Computed values

La2Ag3Al (Fmmm), +6.75% shear strain between [001] and [010] | MS-PBEl | density of states N(E) averaged over approximately EF ± 0.4 eV 0.760 states/eV per atom
PbBi2S4 (Cmcm) | PET-MAD-S 1.6 (machine-learned potential) (remark: without LO-TO splitting) | maximum zone-center phonon frequency (no LO-TO splitting) 260 1/cm
AgNaIn2S4 (I-42m) | DFT-HSE06 | computed smallest direct gap 2.050 eV
cubic ZrCuF6 (Fm-3m) | DFT-r2SCAN | magnetization M 0.12 μB per atom
HfFe2In (P4/mmm) | DFT-r2SCAN (remark: doubtful) | ΔHf 0.05 eV/atom
NiB2O4 (C2/c), spins parallel | DFT-r2SCAN | computed energy gap 2.63 eV
silicon(IV) oxide (P6322) | DFT-HSE06 (remark: doubtful) | hole eff. mass (directional harmonic avg.) 1.601 m0
Nb2Ni3Si4 (P-3m1) | DFT-PBEsol | ΔHf -0.34 eV/atom
KH2OCl (Pmma) | DFT-HSE06 | ΔHf -1.45 eV/atom
Ag5Sn2 (P-1) | DFT-PBEsol | density of states N(E) averaged over approximately EF ± 0.2 eV 0.321 states/eV per atom
ordered Ga0.5Al0.5P0.25Sb0.75 (P1), P1 order with 42% unlike pairs | PET-OMAD-S+D3(BJ) (machine-learned potential) | volume per atom 25.5 Å^3/atom
indium trifluoride (R-3c), -1.5% biaxial strain in the (0001) plane | DFT-PBEsol | lowest optical phonon frequency at Γ (imaginary shown as negative) 111.8 1/cm | mean high-frequency relative permittivity 2.371 | n_avg (long-wavelength limit, mean over directions) 1.540 | extraordinary minus ordinary refractive index 0.021; vs experiment: unstrained InF3 (R-3c): refractive index = 1.453 (at 589 nm)
Ba3ZrTi2O9 (Pmm2) | MACE-MPA-0 (machine-learned potential) | volume per atom 14.2 Å^3/atom
CuHg2InS4 (Pmn21) | DFT-r2SCAN | ΔHf -0.44 eV/atom
Sc3Ag2Hg (P4/mmm) | BEEF-vdW | ΔHf -0.24 eV/atom
Nb2VPt (P42/mmc), spins alternating (100) planes | DFT-HSE06 | computed energy gap 0.00 eV
In3Al2P2N2As (Pm) | WC | computed energy gap 0.00 eV
Nd2CoO4 (I4/mmm) | DFT-r2SCAN | density of states N(E) averaged over approximately EF ± 0.2 eV 1.496 states/eV per atom | electron spin polarization in an energy window around EF 62.50 % | largest on-site spin moment 2.671 Bohr magnetons
KTlI2 (R-3m), at 6 GPa | DFT-HSE06 | computed smallest direct gap 3.531 eV | hole eff. mass (directional harmonic avg.) 0.565 m0
InSnCrCl6 (P3), +3% shear strain between [1-100] and [11-20] | rVV10 | largest on-site spin moment 2.704 Bohr magnetons | strain energy 0.877 meV atom⁻¹ | τ 0.375 GPa
ordered In0.5Al0.5BAs2 (I-42m) | DFT-r2SCAN | computed smallest direct gap 0.612 eV
Cu2HfSSe2 (C2/m) | DFT-PBEsol | ΔHf -0.80 eV/atom
ordered Ga0.6Al0.4P0.8Sb0.2 (R3m), -2.25% biaxial strain in the (11-20) plane, other dimensions held | DFT-HSE06 | computed energy gap 0.33 eV
C6H5I2N (P212121) | CHGNet 0.3.0+D3(BJ) (machine-learned potential) | volume per atom 14.2 Å^3/atom; vs experiment: volume = 14.58 Å³/atom (200 K, diffraction)